r²SCAN run on Ti5Ga4 (space group P63/mcm), +2% uniaxial strain along [0001] finished: electronic density of states near the Fermi level (within about 0.4 eV) = 1.001 states/eV per atom, strain energy = 3.358 meV per atom, uniaxial tensile stress (negative in compression) = 3.640 GPa
PBEsol run on cubic Zr4CoIr3Sb4 (zirconium cobalt iridium antimonide) (space group P-43m, No. 215) finished: calculated energy gap = 1.25 eV
SevenNet-l3i5 (machine-learned potential) run on cubic PdSe (palladium selenide) (space group F-43m, No. 216) finished: relative energy vs. the P42/m polymorph = 59.15 meV per atom
GFN1-xTB (tight binding) run on WS2 (space group P63/mmc), +1.5% uniaxial strain along [1-100] finished: strain energy = 2.248 meV per atom, uniaxial tensile stress (negative in compression) = 2.775 GPa
PET-MAD-S 1.6 (machine-learned potential) run on HfZr2Ti2N5 (space group R-3m) finished: Voigt–Reuss–Hill shear modulus = 142.8 GPa, Young's modulus (Voigt–Reuss–Hill average) = 353.0 GPa, elastic stiffness c11 = 395.4 GPa, elastic stiffness c12 = 114.5 GPa, elastic stiffness c13 = 152.6 GPa, elastic stiffness c33 = 378.6 GPa
PET-OMat-S (machine-learned potential) run on L12 Ag3Mg (space group Pm-3m) finished: incompressibility = 75 GPa
r²SCAN run on SrMgBr4 (space group P4/mmm) finished: hole effective mass (harmonic mean over directions) = 0.818 m_e
PBEsol run on monoclinic GeSi2N4 (space group P21/m, No. 11), at 5 GPa finished: V/N = 10.8 A^3/atom
r²SCAN run on WMoS2Se2 (space group P-6m2) finished: calculated smallest direct gap = 1.266 eV [experimental value: WMoS2Se2 (alloy, P63/mmc): optical gap = 1.74 eV (nanostructure, UV-Vis absorbance)]
LDA run on monoclinic HfZrO4 (hafnium zirconium oxide) (space group P21/m, No. 11), on the lattice of HfTiO4 finished: calculated smallest direct gap = 4.708 eV
PW91 run on hexagonal WN (tungsten nitride) (space group P63mc, No. 186) finished: electronic density of states near the Fermi level (within about 0.2 eV) = 0.671 states/eV per atom, average Fermi velocity = 3.992 10⁵ m/s
PBEsol run on tetragonal Sr2HfSnO6 (strontium hafnium tin oxide) (space group I4/m, No. 87) finished: calculated energy gap = 4.12 eV
PBEsol run on cubic FePtNi6 intermetallic (space group Fm-3m, No. 225) finished: formation energy per atom = -0.06 eV per atom
r²SCAN run on tetragonal HfGeO4 (space group P-421m, No. 113) finished: formation energy per atom = -2.79 eV per atom
PBE run on monoclinic Al5InGa2Sb2As6 (space group Pm, No. 6), +2% uniaxial strain along [010] finished: hole effective mass (harmonic mean over directions) = 0.310 m_e
MACE-MPA-0 (machine-learned potential) run on rhombohedral HfWCAl (space group R3m, No. 160) finished: V/N = 15.0 A^3/atom